HfZrCN (space group P4/mmm, #123) by BLYP → volume 12.8 Å³/atom
Pb2SnZrO6 (space group Fm-3m, #225) by MACE-MPA-0 (machine-learned potential) → volume 14.4 Å³/atom
hcp Ag (space group P63/mmc, #194), -3% isotropic strain within the (0001) plane by DFT (r2SCAN) → volume 16.9 Å³/atom; vs experiment: unstrained Ag (P63/mmc): volume = 17.81 Å³/atom (diffraction)
dhcp Cu, +1% strain applied along the [11-20] axis by GFN1-xTB (tight binding) → volume 14.0 Å³/atom; vs experiment: unstrained Cu (Fm-3m): volume = 11.81 Å³/atom (diffraction)
Zr2InC MAX phase (space group P63/mmc), -3% biaxial strain in the (0001) plane by DFT (r2SCAN) → volume 17.6 Å³/atom
Hf3ZrO8 (space group Amm2), +0.75% biaxial strain in the (010) plane by PET-OMAD-S (machine-learned potential) → volume 11.0 Å³/atom
BaMg2P2 (space group P-3m1, #164), +0.75% isotropic strain within the (0001) plane by PET-OMat-S+D3(BJ) (machine-learned potential) → volume 24.7 Å³/atom
NaAlSSe (space group R3m) by DFT (LDA) → volume 24.4 Å³/atom